Simulation summary

We ran PET-OMat-S (machine-learned potential) on silver sulfide [Fm-3m] (remark: without LO-TO splitting) and found that its highest Γ-point phonon frequency is 66 1/cm. When AlBNAs [P-6m2] is calculated with vdW-DF-C09 (remark: without LO-TO splitting), the highest Γ-point phonon frequency is 945 1/cm. We ran MACE-MPA-0 (machine-learned potential) on Pd6GeSi2 [P-62m] (remark: without LO-TO splitting) and found that its highest Γ-point phonon frequency is 341 1/cm. We ran PET-OMAD-S (machine-learned potential) on scheelite-type yttrium arsenate (remark: without LO-TO splitting) and found that its highest Γ-point phonon frequency is 787 1/cm. In experiments on YAsO4 (I41/amd), the highest zone-centre phonon is 896 cm⁻¹ (Raman). When CsCl-type ruthenium monosilicide is calculated with PBEsol (remark: without LO-TO splitting), the highest Γ-point phonon frequency is 238 1/cm. We ran PW91 on PtS [P42/mmc] (+2% biaxial strain in the (001) plane) (remark: without LO-TO splitting) and found that its highest Γ-point phonon frequency is 451 1/cm. We ran PET-MAD-S 1.6 (machine-learned potential) on In2BSb2As [Imm2] (remark: without LO-TO splitting) and found that its highest Γ-point phonon frequency is 538 1/cm. We ran PBE on RbN2 [I4/mmm] (remark: without LO-TO splitting) and found that its highest Γ-point phonon frequency is 1835 1/cm.